Computed values

| compound | space group | system | theory | remark | magnetic moment [μB per atom] | measured |
|---|---|---|---|---|---|---|
| SmOsGe3 | I4mm, no. 107 | - | PBEsol+SOC | - | 1.11 | - |
| DyPtSi3 | I4mm | - | HSE06 | - | 1.00 | - |
| AgNiP | F-43m | on the lattice of CuNiP | WC | - | 0.00 | - |
| FeSi | P6/mmm, no. 191 | lattice parameters set to FeGe values | PBEsol | - | 0.62 | unstrained FeSi (phase not stated): saturation moment per atom 0.1 μB (5 K, disordered alloy, per Fe atom, magnetisation measurements) |
| HgMn3SeTe3 | P3m1 | - | PBEsol+SOC | not the ground state | 1.87 | - |
| MnFeAl2 | P4/mmm | -1% biaxial strain in the (100) plane | LDA | - | 0.58 | unstrained MnFeAl2 (alloy, Pm-3m): saturation moment per atom 0.44 μB (2 K, SQUID) |
| Al3VO4Cl4 | Fmm2 | - | BEEF-vdW | - | 0.17 | - |
| RhNi3 | I4/mmm, no. 139 | lattice parameters set to CoNi3 values | AM05 | - | 0.54 | - |